## Cu(BF4)F [P2_1/c]
r2SCAN+U+rVV10 results
theoretical smallest direct gap: 3.43 eV

## AlTe [P63/mmc]
HSE06 results
theoretical smallest direct gap: 2.47 eV
theoretical band gap in the presence of spin-orbit coupling: 1.39 eV

## Tl2Mg2(SO4)3 [P2_13]
HSE06 results
theoretical smallest direct gap: 6.39 eV
theoretical band gap in the presence of spin-orbit coupling: 5.92 eV
ρ: 4.82 g/cm³
signed distance to the hull of all other phases (positive above): -26 meV/atom

## (SF3)(BF4) [Pnma]
HSE06 results
theoretical smallest direct gap: 7.62 eV

## BaAl4Se7 [Pc]
HSEsol results
theoretical smallest direct gap: 3.37 eV
theoretical band gap in the presence of spin-orbit coupling: 3.30 eV
ρ: 4.27 g/cm³
signed distance to the hull of all other phases (positive above): 29 meV/atom

## Be3As2 [I41/acd], no spin
r2SCAN results
theoretical smallest direct gap: 1.06 eV

## Be5Si2N6 [C2/c]
HSE06 results
theoretical smallest direct gap: 6.44 eV
ρ: 3.07 g/cm³
signed distance to the hull of all other phases (positive above): 39 meV/atom

## WSb2O6 [Pmn21]
HSE06 results
theoretical smallest direct gap: 3.55 eV
experiment: WSb2O6 (P-1): band gap = 2.38 eV (nanostructure, UV-vis absorption edge of a suspension)

## LuCdF5 [Cc]
PBE0 results
theoretical smallest direct gap: 7.29 eV
ρ: 6.99 g/cm³
signed distance to the hull of all other phases (positive above): 8 meV/atom

## weissbergite (TlSbS2) [P-1]
HSE06 results
theoretical smallest direct gap: 2.09 eV
theoretical band gap in the presence of spin-orbit coupling: 2.00 eV
experiment: smallest direct gap = 1.69 eV (300 K, reflectivity), band gap = 1.42 eV (thermal gap, conductivity vs temperature)

## ZnTiWO6 [P3]
HSE06 results
theoretical smallest direct gap: 4.72 eV
theoretical band gap in the presence of spin-orbit coupling: 4.59 eV
ρ: 6.56 g/cm³
signed distance to the hull of all other phases (positive above): 88 meV/atom

## ordered PbHf0.5Ti0.5O3 [R3]
HSE06 results
theoretical smallest direct gap: 4.30 eV
theoretical band gap in the presence of spin-orbit coupling: 3.57 eV
ρ: 6.41 g/cm³
signed distance to the hull of all other phases (positive above): 22 meV/atom

## Ga2As2H2ICl [Pm]
HSE06+D3 results
theoretical smallest direct gap: 1.62 eV
theoretical band gap in the presence of spin-orbit coupling: 1.51 eV
ρ: 4.19 g/cm³
signed distance to the hull of all other phases (positive above): 55 meV/atom

## Na4NpO5 [I4/m]
r2SCAN+U results
theoretical smallest direct gap: 2.94 eV

## Na2PrIO6 [P2_1/c]
HSE06 results
remark: 4f levels left out
theoretical smallest direct gap: 4.68 eV

## MoTe2 [P63/mmc]
HSE06+D3 results
theoretical smallest direct gap: 1.64 eV
ρ: 8.25 g/cm³
signed distance to the hull of all other phases (positive above): 29 meV/atom
experiment: smallest direct gap = 1.03 eV (room-temperature photoluminescence), density = 7.7 g/cm³ (hexagonal, 298 K)